| Formula | Space group | Case | Method | Remark | Mean atomic volume [Å3/atom] | measured |
|---|---|---|---|---|---|---|
| corundum-type Rh2O3 | - | +1% biaxial strain in the (0001) plane | r2SCAN+D3(BJ) | - | 10.6 | - |
| Ga2AsSb | R3m | - | r²SCAN | - | 25.8 | - |
| BiSbTe3 | Cm, no. 8 | at 3 GPa | PBE+D3(BJ) | - | 29.5 | - |
| wurtzite CdS | P63mc, no. 186 | +2.4% biaxial strain in the (0001) plane | GGA-PBEsol | - | 25.4 | unstrained CdS (P63mc): volume 25.12 Å³/atom (diffraction) |
| MnFeSi | P63/mmc, no. 194 | - | MACE-MPA-0 (machine-learned potential) | - | 11.3 | - |
| L12 MnPd3 | Pm-3m | - | r²SCAN | - | 14.8 | MnPd3 (I4/mmm): volume 14.83 Å³/atom (diffraction) |
| VOCl | Pmmn, no. 59 | +0.75% biaxial strain in the (001) plane | rVV10 | - | 16.6 | unstrained VOCl (Pmmn): volume 16.44 Å³/atom (diffraction) |
| W3Ge2Si4 | Cm | +1.5% biaxial strain in the (100) plane | r²SCAN | - | 14.3 | - |
| MoAg | Cmmm, no. 65 | -2.4% uniaxial strain along [100] | MACE-MPA-0 (machine-learned potential) | - | 16.6 | - |
| Sn7Si5 | P3m1, no. 156 | - | PET-OMat-S (machine-learned potential) | - | 29.3 | - |
| AuMn | Pm-3m, no. 221 | - | r²SCAN | not the ground state | 16.5 | - |
| Sn | Ia-3 | - | GFN1-xTB (tight binding) | - | 30.0 | Sn (I41/amd): volume 27.06 Å³/atom (298 K, diffraction) |